DFT results

| Compound | Space group | Case | Theory | Average volume per atom [Å³ per atom] | expt. |
|---|---|---|---|---|---|
| zinc-blende CdSe | F-43m | - | GGA-PBE | 29.8 | CdSe (P63mc): volume = 28.05 Å³/atom (diffraction) |
| ordered CdSe0.5S0.5 | P-4m2 | +1.5% isotropic strain within the (001) plane | SCAN | 27.0 | - |
| wurtzite mercury telluride | P6_3mc | - | Stillinger-Weber (force field) | 33.7 | HgTe (F-43m): volume = 34.01 Å³/atom (diffraction) |
| Mg2NbO6Sc | P4/mmm | - | PW91 | 12.9 | - |
| AlAs3Ga2 | P3m1 | - | GGA-PBEsol | 23.0 | - |
| ordered Sc0.5Ga0.5N | P4/mmm | - | PET-OMAD-S (machine-learned potential) | 10.4 | - |
| 3R-MoSe2 | R3m | +0.5% biaxial strain in the (0001) plane | LDA | 19.8 | - |
| AuGaSi | F-43m | - | r²SCAN | 18.2 | - |
| hexagonal-diamond Ge | P63/mmc | +0.75% biaxial strain in the (0001) plane | GGA-PBEsol | 23.2 | unstrained Ge (Fd-3m): volume = 22.64 Å³/atom (298 K, diffraction) |
| ordered WSe0.25Te1.75 | P3m1 | - | rev-vdW-DF2 | 24.8 | - |
| GeSi4 | R-3m | - | GFN1-xTB (tight binding) | 22.4 | - |
| ordered Ta0.5Nb0.5Co2 | P-6m2 | -1% isotropic strain within the (0001) plane | PET-OMat-S (machine-learned potential) | 12.5 | - |
| N5Sc3Y2 | C2/m | -1.5% isotropic strain within the (001) plane | MACE-MPA-0+D3(BJ) (machine-learned potential) | 12.3 | - |
| Lu2Y3V2O12 | C2/m | - | PBE+U | 12.7 | - |
| GeS2 | Pa-3 | - | RPBE+D3 | 18.3 | GeS2 (I-42d): volume = 22.88 Å³/atom (diffraction) |
| C2TaTiVW | Pm | +2.25% [100] uniaxial strain | r²SCAN | 12.6 | - |